First-principles data

| Crystal | Space group | Case | Theory | Remark | Result | measured |
|---|---|---|---|---|---|---|
| ordered CaSe₀.₈Te₀.₂ | #87 | -2% (001) biaxial strain | r²SCAN | without LO-TO splitting | ω_max(Γ) 231 cm⁻¹ | - |
| Al₂AsInP₂ | #156 | - | B1WC | - | theoretical band gap E_g 1.52 eV | - |
| AlTi | #123 | same cell size and shape as MnAl | HSEsol | - | theoretical band gap E_g 0.00 eV | unstrained AlTi (phase not stated): band gap 0 eV (metallic, no gap) |
| AuC₄N₃ | #46 | - | r2SCAN+D4 | doubtful: it includes the strain energy of another functional's geometry | ΔE_f 0.51 eV atom⁻¹ | - |
| Ge₈PbSi₃ | #156 | - | HSE06 | - | volume 23.4 A^3/atom | - |
| Ba₂CaS₃ | #71 | - | r²SCAN | - | lowest zone-center optical phonon frequency (negative if imaginary) 63.69 cm⁻¹; average electronic part of the relative permittivity 4.485; n_∞ (orientational average) 2.118 | - |
| Pt₂Ta | #139 | - | WC | without LO-TO splitting | ω_max(Γ) 185 cm⁻¹ | - |
| Hf₄PSi | #97 | - | SevenNet-0 (machine-learned potential) | without LO-TO splitting | ω_max(Γ) 331 cm⁻¹ | - |
| PdV₈ | #139 | - | r2SCAN+SOC | - | volume 13.4 A^3/atom | - |
| MgY₅ | #187 | - | HSEsol+SOC | - | theoretical band gap E_g 0.00 eV | - |
| Na3AlAs2 | Ibam | - | PBEsol | doubtful | ε_s 17.1 | - |
| AgCu₂Ir | #123 | at 10 GPa | r²SCAN | - | volume 13.0 A^3/atom | - |
| SrY2P | R-3m | - | PBEsol | - | elastic-constant Debye temperature T_D 209.0 K | - |
| F₈Sn₂Zr | #12 | - | HSE06 | - | theoretical smallest valence-to-conduction band gap at the same k-point 5.080 eV; hole conductivity effective mass (directional harmonic mean) 1.048 m_e | - |
| Mg₃N₂ | #167 | ε_[0001] = +1%, uniaxial | r²SCAN | - | lattice parameter a 5.369 Å; c lattice constant 14.39 Å; crystallographic density D_x 2.799 g/cc; nearest-neighbor distance averaged over all atoms 2.090 Å; minimum first-shell distance around Mg 2.090 Å; first-shell Mg bond distance (max.) 2.200 Å | unstrained Mg3N2 (body-centred cubic, Ia-3): density 2.71 g/cm³ |
| C₂CoN₂S₂ | #2 | - | rVV10 | - | net spin moment 0.00 μ_B/atom | - |
| Bi₂O₆S | #68 | - | LDA | - | electron effective mass 0.60 m_e | - |
| Ba3PtO4 | I4/mmm | - | r²SCAN | - | volume 18.2 A^3/atom | - |
| Co₃Ni₂Pt | #123 | - | PET-OMat-S (machine-learned potential) | - | stiffness matrix element C44 134.7 GPa; Poisson's ratio (Hill) 0.244; longitudinal sound velocity v_l (polycrystalline) 5.067 km s⁻¹; polycrystalline shear wave velocity 2.947 km s⁻¹; elastic-constant Debye temperature T_D 427.7 K | - |
| CHf₂N₄ | #164 | - | r²SCAN | - | hole conductivity effective mass (directional harmonic mean) 1.383 m_e | - |
| BaO₃Sb | #2 | - | PBEsol | - | volume 15.1 A^3/atom | - |
| CoFeRhSi | #216 | +2% uniaxial deformation along [001], cell otherwise fixed | HSE06 | - | density of states N(E) averaged over approximately E_F ± 0.2 eV 0.126 states/eV per atom; spin polarisation of the electronic states near the Fermi level 95.45 %; largest single-site spin moment (m_max) 3.562 Bohr magnetons; strain energy E_s 4.210 meV/atom; stress along the uniaxial loading direction (positive for tension) 5.538 GPa | - |
| Au₂Ge₂Y | #139 | - | PET-OMat-S (machine-learned potential) | - | volume 20.3 A^3/atom | - |
| ordered ScAl₀.₅In₀.₅ | #225 | - | r²SCAN | - | lattice parameter a 6.932 Å; crystallographic density D_x 4.620 g/cc; nearest-neighbor distance averaged over all atoms 3.002 Å | - |
| Ga₄O₇Sr | #15 | ε_[001] = -0.8%, uniaxial | N12-SX | - | theoretical band gap E_g 4.59 eV | - |
| P₆SiSn₅ | #8 | - | r2SCAN+D3(BJ) | - | crystallographic density D_x 4.385 g/cc; nearest-neighbor distance averaged over all atoms 2.438 Å; lattice parameter a 6.663 Å; b lattice parameter 11.54 Å; c lattice constant 8.258 Å; lattice angle β of the conventional cell 105.6 ° | - |
| LiBiF6 | P312 | - | HSE06 | without LO-TO splitting | ω_max(Γ) 578 cm⁻¹ | - |
| NbNiPt | #15 | +1.5% (001) biaxial strain | PBEsol | - | volume 14.5 A^3/atom | - |
| HfMoSi₆Ti | #3 | - | MACE-MPA-0 (machine-learned potential) | - | B_0 193 GPa | - |
| Ga7P3As3Sb | R3m | - | PBEsol | - | Voigt–Reuss–Hill shear modulus 42.03 GPa; E_VRH 105.2 GPa; stiffness matrix element C11 132.3 GPa; stiffness matrix element C12 44.36 GPa; stiffness matrix element C13 34.47 GPa; stiffness matrix element C33 144.4 GPa | - |
| Cu₂NiSr | #166 | - | SevenNet-0 (machine-learned potential) | - | lowest zone-center optical phonon frequency (negative if imaginary) 69.49 cm⁻¹ | - |
| O₂Te | #43 | ε_[010] = +1%, uniaxial | HSE06 | - | volume 16.2 A^3/atom | unstrained O2Te (P41212): volume 14.66 Å³/atom (diffraction) |